First-principles data

DFT-r2SCAN predicts that Ti5Mo2N7 (P-3m1) has a volume of 10 Å³/atom.

r2SCAN+U+rVV10 predicts that CaCu2O3 (Pmmn) has a volume of 12 Å³/atom.

In experiments on ScOF (P21/c), the volume is 11.46 Å³/atom (diffraction). r2SCAN+rVV10 predicts that scandium oxyfluoride (C2/m) has a volume of 14 Å³/atom.

DFT-r2SCAN gives TiMnNi4Cu3Al5 (R3m) a volume of 12 Å³/atom.

In experiments on LiAlO2 (P41212), the volume is 10.52 Å³/atom (diffraction). DFT-r2SCAN gives δ-lithium aluminum oxide a volume of 8 Å³/atom.

r2SCAN+U predicts that Sc16W7O46 (C2/m) has a volume of 12 Å³/atom.

DFT-r2SCAN gives Re4OsC2 (P63/mmc) a volume of 12 Å³/atom.

DFT-r2SCAN predicts that Zr3Al2 (P42/mnm) has a volume of 20 Å³/atom.